Simulation summary

DFT-PBE gives Al5CoNi3Ru (No. 38) (-1.5% uniaxial strain along [010]) a volume of 12.3 Å³ per atom.
rVV10 gives CdO2Sn (No. 36) a formation energy of -1.25 eV per atom.
PET-MAD-S 1.6+D3(BJ) (machine-learned potential) predicts that ordered MoS0.25Se1.75 (No. 6) (-3% biaxial strain in the (001) plane) has a volume of 19.3 Å³ per atom.
HSE03 predicts that BiGe2SbTe5 (No. 156) has a calculated smallest direct gap of 0.728 eV.
DFT (LDA) gives LaNbO6Pb2 (No. 38) (remark: doubtful: it includes the strain energy of another functional's geometry) a formation energy of -2.46 eV per atom.
MS2 predicts that a sheet of WTe2 (+4% uniaxial strain in its plane, at right angles to a shortest lattice vector, other dimensions held) has a work function of 4.58 eV.
BLYP predicts that ordered Ga0.5Al0.5P (No. 156) (-0.8% uniaxial strain along [0001]) has a volume of 22.1 Å³ per atom.
DFT (LDA) predicts that InSe (Pnnm) (started as Pnnm) has a formation energy of -0.49 eV per atom. Measurements on InSe (R3m) find a formation enthalpy of -118 kJ/mol, or -0.6114 eV/atom (powder, 298 K, standard enthalpy from Barin's thermochemical tables).
DFT-r2SCAN predicts that o-lithium manganese(III) oxide (+1% biaxial strain in the (010) plane) has a volume of 9.2 Å³ per atom. When unstrained LiMnO2 (Pmmn) is measured, the volume is 9.23 Å³/atom (diffraction).
DFT-PBE gives cubic tantalum nitride a volume of 10.8 Å³ per atom. In the lab, TaN (P6/mmm) shows a volume of 11.31 Å³/atom (diffraction).
DFT-PBEsol predicts that MgNi4Si (No. 187) has a volume of 11.3 Å³ per atom.
SevenNet-l3i5 (machine-learned potential) predicts that BiO3Ru (No. 160) has an elastic constant C44 of 47.07 GPa, a highest zone-centre vibration of the computed cell of 573.5 cm⁻¹, a Poisson's ratio (Hill average) of 0.385, a longitudinal speed of sound in a polycrystal of 4.076 km/s, a transverse speed of sound in a polycrystal of 1.765 km/s and an elastic Debye temperature of 248.6 K.
DFT-r2SCAN predicts that CoGa5Hf (No. 123) (remark: doubtful: it includes the strain energy of another functional's geometry) has a formation energy of -0.35 eV per atom.
rev-vdW-DF2 gives ordered WS0.25Te1.75 (No. 6) a hole mass (harmonic mean over directions) of 1.887 m_e.
GW (G0W0@PBE) predicts that wurtzite GaN (P63mc) (+1% uniaxial strain along [0001]) has a calculated smallest direct gap of 3.024 eV. Measurements on unstrained GaN (P63mc) find a band gap of 3.4 eV (bulk).
r²SCAN+rVV10 predicts that BiInNi3 (No. 187) (remark: doubtful: it includes the strain energy of another functional's geometry) has a formation energy of 0.09 eV per atom.
DFT-PBEsol gives BMo3 (No. 63) a formation energy of -0.21 eV per atom.
DFT (LDA) predicts that beta-zirconium monosilicide (-2.25% biaxial strain in the (010) plane, other dimensions held) has a density of states within about 0.2 eV of the Fermi level of 0.255 states/eV per atom, an energy relative to the unstrained cell of 22.14 meV/atom and a mean in-plane stress, positive in tension of -9.934 GPa.
PW91 gives a nanosheet of lanthanum diiodide (+0.8% biaxial strain in its plane) a calculated band gap of 0.00 eV.
DFT-PBE predicts that GeO2Pb (No. 99) (at 3 GPa) has a volume of 15.9 Å³ per atom.
PBE+D3(BJ) predicts that In8Se7S (P3m1) (+0.75% shear strain between [11-20] and [0001]) has a mean distance to the nearest neighbour of 2.646 Å, a shortest distance from S to its first shell of neighbours of 2.568 Å and a longest distance from S to its first shell of neighbours of 2.568 Å.
DFT-PBE predicts that FeGa2Te4 (P-42m) (remark: not the ground state) has a net magnetic moment of 0.55 μB per atom.
DFT-PBE gives O6Si2Zr (No. 21) (+3.6% biaxial strain in the (001) plane) a mean electron effective mass of 0.72 electron masses.
DFT-PBE predicts that ordered Ga0.4Al0.6P (No. 119) has a calculated smallest direct gap of 1.625 eV.